DFT results

1. YNiAl3 [Pnma], uniaxially strained by +1.5% along [010]: DFT (r2SCAN) lattice constant a 8.097 Å, lattice constant b 4.086 Å, lattice constant c 10.55 Å, density 4.347 g/cm³, mean distance to the nearest neighbour 2.523 Å, shortest distance from Y to its first shell of neighbours 3.026 Å [experiment: YNiAl3 (Pnma): a = 8.153 Å (polycrystal, X-ray powder diffraction, on the paper's own axes)]
2. TiNbAl6 [Cmme]: DFT (r2SCAN) lattice constant a 5.409 Å, lattice constant b 8.575 Å, lattice constant c 10.82 Å, density 4.007 g/cm³, mean distance to the nearest neighbour 2.695 Å, shortest distance from Al to its first shell of neighbours 2.681 Å
3. Nb4Pd4Si3Ge [Pm], uniaxially strained by -1.2% along [010]: DFT (r2SCAN) lattice constant a 6.526 Å, lattice constant b 3.716 Å, lattice constant c 7.539 Å, density 8.665 g/cm³, mean distance to the nearest neighbour 2.510 Å, shortest distance from Pd to its first shell of neighbours 2.383 Å
4. GaAl3P2As2 [Amm2]: hybrid DFT (HSE06) lattice constant a 3.945 Å, lattice constant b 7.886 Å, lattice constant c 11.15 Å, density 3.470 g/cm³, mean distance to the nearest neighbour 2.401 Å, shortest distance from Ga to its first shell of neighbours 2.393 Å
5. ZrTaMo4 [Cmmm]: DFT (r2SCAN) lattice constant a 4.540 Å, lattice constant b 9.859 Å, lattice constant c 4.537 Å, density 10.73 g/cm³, mean distance to the nearest neighbour 2.753 Å, shortest distance from Ta to its first shell of neighbours 2.850 Å
6. Fe2AsI [R3m], at a pressure of 1.5 GPa: rev-vdW-DF2 lattice constant a 3.633 Å, lattice constant c 20.39 Å, density 6.700 g/cm³, mean distance to the nearest neighbour 2.383 Å, shortest distance from As to its first shell of neighbours 2.311 Å, longest distance from As to its first shell of neighbours 2.414 Å
7. WSnS2Se2 [R3m]: r²SCAN+D3(BJ) lattice constant a 3.447 Å, lattice constant c 37.76 Å, density 6.729 g/cm³, mean distance to the nearest neighbour 2.545 Å, shortest distance from Sn to its first shell of neighbours 2.553 Å, longest distance from Sn to its first shell of neighbours 2.660 Å
8. CdSnSTe [I-4m2]: DFT (r2SCAN) lattice constant a 5.979 Å, lattice constant c 11.77 Å, density 6.168 g/cm³, mean distance to the nearest neighbour 2.810 Å
9. Au2HfS2Se [C2/m]: DFT (PBEsol) (remark: doubtful) lattice constant a 18.73 Å
10. La3Pd4Si4 [Immm]: DFT (r2SCAN) lattice constant a 4.266 Å, lattice constant b 4.291 Å, lattice constant c 24.64 Å, density 7.029 g/cm³, mean distance to the nearest neighbour 2.662 Å [experiment: a = 4.236, b = 4.29, c = 24.54 Å (polycrystal, 295 K, powder X-ray diffraction, on the paper's own axes)]
11. PtHgF6 [R-3], +1.6% uniaxial strain along [0001]: hybrid DFT (HSE06) lattice constant a 5.252 Å, lattice constant c 15.09 Å, density 7.043 g/cm³, mean distance to the nearest neighbour 1.987 Å, shortest distance from F to its first shell of neighbours 1.939 Å, longest distance from F to its first shell of neighbours 1.939 Å [experiment: unstrained PtHgF6 (LiSbF6 type, R-3): a = 5.13, c = 14.81 Å (powder), density = 7.55 g/cm³ (powder)]
12. CuAl2-type iron digermanide: DFT (r2SCAN) lattice constant a 5.926 Å, lattice constant c 4.909 Å, density 7.748 g/cm³, mean distance to the nearest neighbour 2.522 Å, shortest distance from Fe to another atom 2.455 Å [experiment: a = 5.89, c = 4.936 Å (4.2 K, neutron powder diffraction), density = 7.7 g/cm³ (tetragonal)]